Calculated properties

## CrVTeBr3 [Pmm2, orthorhombic]
r2SCAN+U+rVV10 results
ΔHf: -0.8 eV/atom

## Sc5Ga3 intermetallic [Pbam, orthorhombic]
DFT (r2SCAN) results
ΔHf: -0.6 eV/atom
experiment: Sc5Ga3 (P63/mcm): formation enthalpy -475.2 kJ/mol (powder, 298 K, direct synthesis calorimetry)

## titanium antimonide (Ti2Sb) [Cmce, orthorhombic]
DFT (PBE) results
ΔHf: -0.5 eV/atom

## UNpMoB6 [Pbam]
DFT (r2SCAN) results
ΔHf: -0.6 eV/atom